DFT results

crystal	space group	theory	result	experiment
scheelite-type hafnium germanate	-	DFT-r2SCAN	hafnium electric field gradient (V<sub>zz</sub>) 2.93 ×10²¹ V/m²; EFG asymmetry (Hf) 0.00; magnitude of e²qQ/h at the Hf site 239 MHz; highest pure quadrupole resonance frequency of hafnium 51.2 MHz; germanium electric field gradient (V<sub>zz</sub>) 8.31 ×10²¹ V/m²; EFG asymmetry (Ge) 0.00	-
Fe<sub>2</sub>BaS<sub>3</sub>	Pm	DFT-r2SCAN	mean-field critical temperature 1330 K; T<sub>CW</sub> -14 K; magnon band width 306 meV; max. magnon speed 44 km s⁻¹	Fe2BaS3 (Cmcm): highest magnon energy = 210.7 meV (at 5 K, by inelastic neutron scattering, on a powder)